Simulation summary

compound  symmetry  case  functional  remark  ΔE$_{f}$ [eV atom⁻¹]  lab value
CdMgPd$_{2}$Sr  I$\bar{4}$m2, no. 119  -  r2SCAN  -  -0.56  -
Ge2TiCl7F  Cm  -  HSE06  doubtful: it includes the strain energy of another functional's geometry  -1.34  -
Fe$_{4}$MnPt$_{3}$  C2/m, no. 12  -  PET-OMat-S (machine-learned potential)  -  -0.14  -
Hg$_{3}$MgSe$_{4}$  C2/m, no. 12  -  HSE06  -  -0.43  -
Sc5SeP4  R-3m  -  HSE06  -  -1.78  -
In$_{2}$IrMg$_{4}$Pd  P$\bar{6}$m2, no. 187  -  LDA  -  -0.40  -
Fe$_{3}$O$_{9}$ScSr$_{2}$  P$\bar{3}$m1, no. 164  -  PBEsol  -  -2.10  -
AlKSTe  I2$_{1}$2$_{1}$2$_{1}$, no. 24  -  LDA  doubtful: it includes the strain energy of another functional's geometry  -1.02  -
Sn2SeS3  Pmc21  -  HSE06  doubtful: it includes the strain energy of another functional's geometry  -0.14  -
SeTe  F$\bar{4}$3m, no. 216  -  RPA@r2SCAN  doubtful: it includes the strain energy of another functional's geometry  0.67  -
alpha-NbPt$_{3}$  -  -  r2SCAN  -  -0.73  -
perovskite cadmium titanate  Pnma, no. 62  -  r2SCAN  -  -2.55  CdTiO3 (R-3): formation enthalpy = -1231 kJ/mol (298 K, Barin's thermochemical tables)
MgScZn  P4/nmm  -  HSE06  -  -0.17  -
As$_{2}$FeRhSr  C2, no. 5  -  PBEsol  doubtful: it relaxed to a cell whose proportions differ from the given one's by over 8%  -0.72  -
CaPbSn2Te4  Imma  Imma order with 62% unlike pairs  r2SCAN  -  -0.71  -
monoclinic Rb8SeSTe2  P2/m  -  SCAN+rVV10  doubtful: it includes the strain energy of another functional's geometry  -1.18  -